DFT results

When CsB3O5 (P212121) is measured, a = 6.18, b = 8.48, c = 9.17 Å (diffraction, on the paper's own axes). With vdW-DF-cx, we obtain for caesium triborate (P2_12_12_1) a lattice constant a of 6.225 Å, a lattice constant b of 8.528 Å and a lattice constant c of 9.119 Å.
Measurements on SnPt (P63/mmc) find a = 4.103, c = 5.428 Å (NiAs type). With r2SCAN+D3, we obtain for NiAs-type SnPt (P6_3/mmc) a lattice constant a of 4.115 Å and a lattice constant c of 5.456 Å.
Measurements on AgInS2 (I-42d) find a = 5.828, c = 11.19 Å (chalcopyrite, 298 K, low-temperature form). With revPBE, we obtain for chalcopyrite AIS (I-42d) a lattice constant a of 5.998 Å and a lattice constant c of 11.594 Å.
Calculations on In2La2BaS7 (Pbam) with r2SCAN+D3 yield a lattice constant a of 11.592 Å, a lattice constant b of 12.414 Å and a lattice constant c of 4.072 Å.